DFT results

When ZnSe (F-43m) is measured, the volume is 22.76 Å³/atom (diffraction). According to Stillinger-Weber (force field), zinc(II) selenide (ZnSe) in #180 has an atomic volume of 21.6 A^3/atom.

At the rVV10 level, HfZrTiSe6 in #156 shows an atomic volume of 24.8 A^3/atom.